DFT-PBEsol gives Ti2CaO5 (P-1) a theoretical band-gap energy of 2.89 eV.

DFT-HSE06 gives SrAu2Sn2 (P4/nmm) (on the lattice of SrAu2Zn2) a theoretical band-gap energy of 0.00 eV.

HSE06+D3 gives C8H26Al2N4 (P-1) ((001)-plane biaxial strain: -1%) a theoretical band-gap energy of 4.99 eV.

HSEsol predicts that C18H4I4N4S4 (P-1) (P = 2 GPa) has a theoretical band-gap energy of 2.02 eV.

In experiments on unstrained Pt2YB2C (LuNi2B2C type, I4/mmm), the band gap is 0 eV (a metal, no gap). r²SCAN+SOC predicts that Pt2YB2C (I4/mmm) (under uniaxial strain of +1% in the [001] direction) has a theoretical band-gap energy of 0.00 eV.

PBEsol+DMFT gives WNi (Pm-3m) a theoretical band-gap energy of 0.00 eV.

DFT-HSE06 predicts that CdK2GeSe3S (Cm) has a theoretical band-gap energy of 3.03 eV.

DFT-HSE06 predicts that In2Sc2Al3N7 (I4/mmm) ((001)-plane biaxial strain: +0.75%) has a theoretical band-gap energy of 1.76 eV.

revPBE0 gives Ge3SeTe2 (Pmmn) a theoretical band-gap energy of 1.20 eV.

HSEsol gives CuCo2Ti3 (P4/mmm) a theoretical band-gap energy of 0.00 eV.

DFT-r2SCAN predicts that Pd2Ni6Ru (Immm) has a theoretical band-gap energy of 0.00 eV.

DFT-HSE06 gives GaInK2Sb2 (Cm) a theoretical band-gap energy of 0.36 eV.

DFT-PBEsol gives Ta2Ag2Se5S (Cm) (under uniaxial strain of -1% in the [010] direction) a theoretical band-gap energy of 0.00 eV.

DFT-HSE06 gives MoIrNi (P21/m) a theoretical band-gap energy of 0.00 eV.

evGW0@r²SCAN predicts that AlGa4In3N8 (Pm) has a theoretical band-gap energy of 1.77 eV.

MS-B86bl gives Cd6ZnBa (P4/mmm) ((110) biaxial strain, ε_∥ = +2%, ε_⊥ = 0) a theoretical band-gap energy of 0.00 eV.

SCAN+rVV10 predicts that Sc4SrCdO8 (P-31m) has a theoretical band-gap energy of 1.09 eV.

Experimentally, BiAgTe2 (rocksalt (B1), Fm-3m) has a band gap of 0.3 eV. DFT-PBEsol gives BiAgTe2 (R-3m) (relaxed from P-3m1) a theoretical band-gap energy of 0.00 eV.

MN15-L gives NiAgGa4 (P4/mmm) a theoretical band-gap energy of 0.00 eV.

DFT-HSE06 predicts that CuLiRbSe2 (I-4m2) has a theoretical band-gap energy of 0.00 eV.

r²SCAN+D4 predicts that C11H24Cl6Ga2Te2 (P-1) (P = 1 GPa) has a theoretical band-gap energy of 4.26 eV.

DD-r²SCANH gives ordered Mg0.5Cd0.5Se (P-4m2) a theoretical band-gap energy of 2.83 eV.

DFT-HSE06 predicts that ordered ZrSb0.5P0.5 (P63/mmc) has a theoretical band-gap energy of 0.00 eV.

In experiments on U3O8 (Amm2), the band gap is 1.89 eV (film, UV-vis spectroscopy). DFT-HSE06 predicts that hexagonal U3O8 (relaxed from P-62m) (remark: doubtful) has a theoretical band-gap energy of 0.00 eV.